Li2NaInCl6 (R3), (10-10) in-plane biaxial strain of -1.6% / evGW@r2SCAN / calculated min. direct gap 7.342 eV
Sr2OI2 (Ibam) / HSEsol+SOC / calculated min. direct gap 4.040 eV
La4Se3O4 (Amm2) / HISS / calculated min. direct gap 2.405 eV; vs experiment: band gap 1.89 eV (diffuse reflectance)
LaBrI2 (Cmcm) / B3PW91 / calculated min. direct gap 3.828 eV
OsPSb (Pmn21), with the lattice vectors of OsAsSb / DFT-HSE06 / calculated min. direct gap 1.552 eV
NiAs-type MgTe (P63/mmc), +3% shear, axes [1-100] and [11-20] / DSH / calculated min. direct gap 2.886 eV; vs experiment: unstrained MgTe (F-43m): band gap 3.6 eV
CdIn2SiO6 (R3) / DFT-HSE06 / calculated min. direct gap 3.270 eV
AgZnInS3 (Cm) / DFT-r2SCAN / calculated min. direct gap 0.900 eV
Cs2GeF2Cl4 (I4/mmm), at 1 gigapascals / HISS / calculated min. direct gap 5.081 eV
LiK2BiBr6 (R3) / HISS / calculated min. direct gap 4.583 eV / m_h* (harmonic average over directions) 1.647 m_e / G_H 4.04 GPa / E_Hill 11.09 GPa / single-crystal elastic constant C11 27.76 GPa / single-crystal elastic constant C12 16.50 GPa
LaNbO4 (I41/amd) / DFT-HSE06 / calculated min. direct gap 5.918 eV; vs experiment: LaNbO4 (monoclinic fergusonite, C2/c): band gap 4.35 eV (powder, UV-vis diffuse reflectance)
γ-H4NBr (P4/nmm), +1.5% uniaxial strain along [100], other dimensions held / B3LYP / calculated min. direct gap 5.836 eV